Calculated properties

Crystal & Space group & Case & Theory & Volume [Å³/atom] & expt. \\
\hline
NaLaSn$_{2}$S$_{6}$ & P4/mmm, no. 123 & - & DFT (PBEsol) & 24.3 & - \\
ordered Si$_{0.5}$Ge$_{0.5}$ & R$\bar{3}$m, no. 166 & +2% uniaxial deformation along [11$\bar{2}$0] & Tersoff (force field) & 21.5 & - \\
perovskite-type RbNbO$_{3}$ & Amm2, no. 38 & +2.4% uniaxial deformation along [001] & PET-OMat-S (machine-learned potential) & 15.1 & unstrained RbNbO3 (Amm2): volume = 13.63 Å³/atom (300 K, diffraction) \\
PbHgS$_{2}$ & P3m1, no. 156 & - & PET-MAD-S 1.6+D3(BJ) (machine-learned potential) & 30.4 & - \\